DFT results

formula  symmetry  case  method  remark  result  experiment
Zr3ZnC  Pm-3m  -  r2SCAN  -  density 6.367 g/cm³; mean distance to the nearest neighbour 2.440 Å; lattice constant a 4.507 Å; mean distance from the Zn site to its 12 nearest neighbours 3.187 Å  -
MgCdZnO3  P3m1  -  PBEsol  -  lowest optical phonon at the zone centre (negative if imaginary) 46.57 cm⁻¹; mean lattice thermal conductivity at 300 K 15.15 W/(m K); lattice thermal conductivity across the c axis at 300 K 18.91 W/(m K); lattice thermal conductivity along the c axis at 300 K 7.620 W/(m K); mean lattice thermal conductivity at 300 K with a single isotope of each element 16.08 W/(m K)  -
Y3In  P4/mmm  -  PET-OMat-S (machine-learned potential)  -  lowest optical phonon at the zone centre (negative if imaginary) 88.47 cm⁻¹  -
Li2O  Fm-3m  (110)-plane biaxial strain: -3%  LDA  -  energy relative to the unstrained cell 10.02 meV/atom; mean in-plane stress, positive in tension -7.412 GPa  -
MgCd3Zn2S6  P3m1  -  HSEsol  -  calculated band gap 2.42 eV  -
AgGaSn  Fmmm  -  HSE06  -  formation energy 0.09 eV/atom  -
BaSr2Pb3Se6  C2/m  -  PBEsol  -  bulk modulus 48 GPa  -
Mg5S3SeTe  Imm2  at 2 GPa  r2SCAN  -  lowest optical phonon at the zone centre (negative if imaginary) 47.69 cm⁻¹; mean electronic relative permittivity 4.190; long-wavelength refractive index (mean over directions) 2.047  -
tetradymite-type Bi2Te2Se  -  -  GFN1-xTB (tight binding)  -  volume 28.4 Å³/atom  -
MgIrSb  F-43m  -  LDA  -  density of states within about 0.2 eV of the Fermi level 0.579 states/eV per atom; mean Fermi velocity 7.025 10⁵ m/s; shear modulus (Hill average) 40.39 GPa; Young's modulus (Hill average) 109.7 GPa; elastic constant C11 178.9 GPa; elastic constant C12 102.8 GPa  -
In2BSb3  P3m1  -  SG4  -  formation energy 0.38 eV/atom  -
IrCu7  Fm-3m  -  vdW-DF-cx  -  volume 11.9 Å³/atom  -
In5NP3As  Imm2  [100] axis strained by -3%, remaining dimensions unchanged  r2SCAN  -  lowest optical phonon at the zone centre (negative if imaginary) 43.59 cm⁻¹  -
ScPtCuIn  F-43m  fixed ScPtPdIn cell  HSE06  -  lowest optical phonon at the zone centre (negative if imaginary) 68.94 cm⁻¹  -
LaCeNi2O6  R32  -  r2SCAN  doubtful: the average over energy may be far from the value at the Fermi level itself, and can even change the other way  density of states within about 0.4 eV of the Fermi level 1.422 states/eV per atom  -
InBiO4  P2/c  (001)-plane biaxial strain: +3%  M11  doubtful  calculated smallest direct gap 6.138 eV  -
RbKLaYO4  P2/m  -  PBEsol  -  volume 17.5 Å³/atom  -
Sn2Hg2ZnS5  R3m  -  LAK  -  calculated band gap 0.37 eV  -
MnGa2S4  P-3m1  -  LDA  not the ground state  calculated band gap 0.00 eV  MnGa2S4 (I-4): band gap = 3.47 eV (single crystal, in the basal plane, spectroscopic ellipsometry)
La2BCl  R-3m  -  HSE06  -  lowest optical phonon at the zone centre (negative if imaginary) -265.9 cm⁻¹  -
AuGaTe2  I-42d  -  PBEsol  -  volume 29.5 Å³/atom  -
LaCuS2  Pmma  -  MACE-MPA-0 (machine-learned potential)  without LO-TO splitting  highest zone-center phonon 391 cm-1  -
MgNb2O2F8  C2/m  -  r²SCAN+D3(BJ)  -  volume 15.6 Å³/atom  -
C2Br4S2  P21/c  -  r²SCAN+D3(BJ)  doubtful  hole mass (harmonic mean over directions) 3.213 m_e  -
ordered In1.5Al0.5O3  P-6m2  -  HSE06  -  formation energy -1.96 eV/atom  -
CrAl3  I4/mmm  -  LDA  -  volume 13.7 Å³/atom  -
AcLuS3  Cmcm  -  r2SCAN  -  volume 24.8 Å³/atom  -
ScInS2  P6_3/mmc  (0001)-plane biaxial strain: -4.5%  PBEsol  -  volume 19.9 Å³/atom  -
Mn3Pt  P6_3/mmc  fixed Mn3Pb cell  r²SCAN+rVV10  -  calculated band gap 0.00 eV  unstrained Mn3Pt (cubic L1_2, Pm-3m): band gap = 0 eV (metallic, no gap)
NbFeSb half-Heusler  -  (001)-plane biaxial strain: -1%  HSE06  -  calculated band gap 1.22 eV  unstrained NbFeSb (F-43m): band gap = 0.51 eV (at an unstated temperature, from high-temperature transport measurements)
Ca4LaYN4  P2/m  -  LDA  doubtful: it includes the strain energy of another functional's geometry  formation energy -1.32 eV/atom  -
Sc3AlSi2  Immm  shear strain of +2.25% between the [100] and [010] directions  SevenNet-0 (machine-learned potential)  -  lowest optical phonon at the zone centre (negative if imaginary) 105.0 cm⁻¹  -